{"compound": "NbPtSe2Te2", "space_group": "P-3m1", "method": "rVV10", "volume per atom [A^3/atom]": 25.1}
{"compound": "Mn3Sn2", "space_group": "Pnma", "method": "hybrid DFT (HSE06)", "DOS near EF (about ±0.4 eV) [states/eV per atom]": 0.345, "spin polarisation of the electronic states near the Fermi level [%]": -10.14, "highest spin moment of any atom [Bohr magnetons]": 4.366, "measured": "ordered moment 2.3 μB (powder, for Mn, neutron diffraction at low temperature)"}
{"compound": "Ti2P2O9", "space_group": "P21/c", "method": "DFT (r2SCAN)", "computed smallest valence-to-conduction band gap at the same k-point [eV]": 3.519}
{"compound": "TiFe2Si", "space_group": "Fm-3m", "system": "on the lattice of TiFe2Ge", "method": "DFT (r2SCAN)", "highest spin moment of any atom [Bohr magnetons]": 0.000, "Hill-averaged Poisson ratio": 0.206, "polycrystalline longitudinal elastic wave velocity vl [km s⁻¹]": 7.800, "shear sound speed (polycrystalline) [km s⁻¹]": 4.744, "Debye temperature ΘD from the average sound velocity [K]": 685.1}
{"compound": "Mo2S2SeTe", "system": "sheet", "method": "r2SCAN+rVV10", "remark": "doubtful: it includes the strain energy of another functional's geometry", "E_f [eV/atom]": -0.71}
{"compound": "Mg2PbSnSe4", "space_group": "Pmm2", "method": "GAM", "electron effective mass m* [m_e]": 0.23}
{"compound": "TaNbWRu3", "space_group": "P4mm", "method": "PET-MAD-S 1.6 (machine-learned potential)", "E_f [eV/atom]": -0.14}
{"compound": "Si5Ge6C", "space_group": "Pm", "method": "rev-vdW-DF2", "DOS near EF (about ±0.4 eV) [states/eV per atom]": 0.075}